Computed values

* Hf5ScMn2Ru4 (space group I4/mmm): MACE-MPA-0 (machine-learned potential) ΔEf -0.60 eV/atom
* tetragonal MgLa₄Cu (space group #123): SOGGA (remark: doubtful: it includes the strain energy of another functional's geometry) ΔEf 0.00 eV/atom
* marcasite-type NiSe₂ (space group #58): HSE06 hybrid DFT (remark: doubtful: it includes the strain energy of another functional's geometry) ΔEf -0.20 eV/atom; vs expt.: NiSe2 (Pa-3): formation enthalpy -108.9 kJ/mol (298 K, quoted from Gmelin's Handbook of Inorganic Chemistry)
* hexagonal Ti₆BP₂ (space group #189): r2SCAN-L (remark: doubtful: it includes the strain energy of another functional's geometry) ΔEf -0.95 eV/atom
* trigonal Ca₂NiC₂ (space group #164): PET-OMat-S (machine-learned potential) ΔEf -0.21 eV/atom
* monoclinic HfSn₂PtSe₈ (space group #8), two-dimensional crystal, 1L nanosheet: PET-OMAD-S+D3(BJ) (machine-learned potential) ΔEf -0.42 eV/atom
* orthorhombic CrRh₂ (space group #63): DFT (PBEsol) ΔEf -0.12 eV/atom
* hexagonal Ba₅As₃ (space group #193): DFT (PBEsol) ΔEf -1.01 eV/atom
* rhombohedral Pt₂NiIn₄ (space group #166): BEEF-vdW (remark: doubtful: it includes the strain energy of another functional's geometry) ΔEf -0.26 eV/atom
* orthorhombic Ti₂PtSiGe (space group #26): r2SCAN+SOC ΔEf -0.82 eV/atom
* orthorhombic Au₂ZnAl₂ (space group #59): r2SCAN meta-GGA ΔEf -0.37 eV/atom
* ZrMoWO8 (space group P3m1): r2SCAN+D3(BJ) (remark: doubtful: it relaxed to a cell whose proportions differ from the given one's by over 8%) ΔEf -2.61 eV/atom
* tetragonal BaSrCa₂Te₈ (space group #89): DFT-LDA (remark: doubtful: it includes the strain energy of another functional's geometry) ΔEf -1.16 eV/atom
* orthorhombic CsKMg₂SbAs (space group #44): BEEF-vdW ΔEf -0.61 eV/atom
* tetragonal Nb₅Ru (space group #123): DFT (PBEsol) ΔEf -0.13 eV/atom
* cubic HfRuCoAl (space group #216): MACE-MPA-0 (machine-learned potential) ΔEf -0.65 eV/atom
* Rb4K4Ag4AsP3 (space group Cm): DFT (PBEsol) ΔEf -0.33 eV/atom
* monoclinic Sc₂AlIn₃Te₈ (space group #12): BEEF-vdW (remark: doubtful: it includes the strain energy of another functional's geometry) ΔEf -0.57 eV/atom
* Mn2Pd3 (space group I4/mmm): MACE-MPA-0 (machine-learned potential) (remark: not the ground state) ΔEf -0.24 eV/atom
* cubic NaAu₃TiTe₄ (space group #215): DFT (PBEsol) ΔEf -0.37 eV/atom
* Zr3S2Se4 (space group P3m1): BEEF-vdW ΔEf -1.44 eV/atom
* tetragonal Ba₂Sr₂P₂O (space group #139): optB88-vdW ΔEf -1.89 eV/atom
* orthorhombic Cs₂RbTaS₂Se₂ (space group #42): MACE-MPA-0 (machine-learned potential) ΔEf -1.22 eV/atom
* orthorhombic Li₆Be₃SiGe₂ (space group #44): HSE06 hybrid DFT ΔEf -0.23 eV/atom
* Ag4Ge2S4TeSe (space group Cm): PET-OMat-S (machine-learned potential) ΔEf -0.20 eV/atom
* monoclinic Mo₂ReS₅Te (space group #8): r2SCAN+D3(BJ) ΔEf -0.74 eV/atom
* LiBaBiICl5 (space group P1): SevenNet-l3i5 (machine-learned potential) ΔEf -1.64 eV/atom
* Sc5SiS5 (space group C2/m): HSE06 hybrid DFT (remark: doubtful: it includes the strain energy of another functional's geometry) ΔEf -1.92 eV/atom
* trigonal TaWC (space group #164): HSE06 hybrid DFT ΔEf -0.38 eV/atom
* orthorhombic Ag₂NiGaF₈ (space group #65): r2SCAN+rVV10 (remark: doubtful: it includes the strain energy of another functional's geometry) ΔEf -2.04 eV/atom
* α-ZrSi (space group Pnma): DFT (PBEsol) ΔEf -1.03 eV/atom; vs expt.: formation enthalpy -37 kcal/mol (FeB type, 298 K)
* Pt3PdSe8 (space group R-3m): r2SCAN+D3(BJ) ΔEf -0.39 eV/atom